Calculated properties

Q: What does DFT (r2SCAN) give for CaMgY2O8 (space group Cm)?
A: The lattice constant a is 13.65 Å, the lattice constant b is 3.672 Å, the lattice constant c is 6.567 Å, the density is 3.997 g/cm³, the mean distance to the nearest neighbour is 1.886 Å and the β of the conventional cell is 110.9 °.

Task: estimate the DFT (r2SCAN) result for Mg₂Ni₁₀As₃P (space group C2, no. 5) ((010) biaxial strain, ε = -1.5%).
Answer: lattice constant a 7.337 Å, lattice constant b 9.136 Å, lattice constant c 6.903 Å, density 7.252 g/cm³, mean distance to the nearest neighbour 2.293 Å and shortest distance from Ni to its first shell of neighbours 2.156 Å

Task: estimate the DFT (r2SCAN) result for La₂Cu₂AlGa₅ (space group Amm2, no. 38) ([001] axis strained uniaxially by +1.2%).
Answer: lattice constant a 6.048 Å, lattice constant b 6.046 Å, lattice constant c 10.52 Å, density 6.741 g/cm³, mean distance to the nearest neighbour 2.595 Å and shortest distance from Al to its first shell of neighbours 2.437 Å

Q: What does DFT (r2SCAN) give for Y₃PdZn₂ (space group P4/mmm, no. 123) ([001] axis strained uniaxially by +1.2%)?
A: The lattice constant a is 3.533 Å, the lattice constant c is 10.70 Å, the density is 6.263 g/cm³, the mean distance to the nearest neighbour is 3.052 Å, the shortest distance from Zn to its first shell of neighbours is 3.064 Å and the longest distance from Zn to its first shell of neighbours is 3.577 Å.

Task: estimate the DFT (r2SCAN) result for ZrPo (space group P63/mmc) (+1.5% uniaxial strain along [1-100]).
Answer: lattice constant a 3.873 Å, lattice constant c 8.180 Å, density 9.477 g/cm³, mean distance to the nearest neighbour 3.020 Å, shortest distance from Zr to its first shell of neighbours 3.020 Å and longest distance from Zr to its first shell of neighbours 3.027 Å
In the lab, unstrained ZrPo (P63/mmc) shows a = 4.031, c = 6.907 Å (diffraction).

Task: estimate the DFT (r2SCAN) result for Ta₆Mo (space group I4/mmm, no. 139) ((110) biaxial strain, ε = -1.5%).
Answer: lattice constant a 3.270 Å, lattice constant c 22.88 Å, density 16.05 g/cm³, mean distance to the nearest neighbour 2.786 Å, shortest distance from Mo to its first shell of neighbours 2.755 Å and longest distance from Mo to its first shell of neighbours 2.816 Å

Q: What does hybrid DFT (HSE06) give for Sc₅AgS₈ (space group F4̄3m, no. 216)?
A: The lattice constant a is 10.74 Å, the density is 3.160 g/cm³, the mean distance to the nearest neighbour is 2.501 Å, the shortest distance from Sc to its first shell of neighbours is 2.472 Å and the longest distance from Sc to its first shell of neighbours is 2.661 Å.

Q: What does DFT (r2SCAN) give for PbTiO3 (space group Amm2)?
A: The lattice constant a is 3.908 Å, the lattice constant b is 5.621 Å, the lattice constant c is 5.725 Å, the density is 8.005 g/cm³ and the mean distance to the nearest neighbour is 1.989 Å.
In experiments on PbTiO3 (P4mm), the density is 7.9 g/cm³ (single crystal).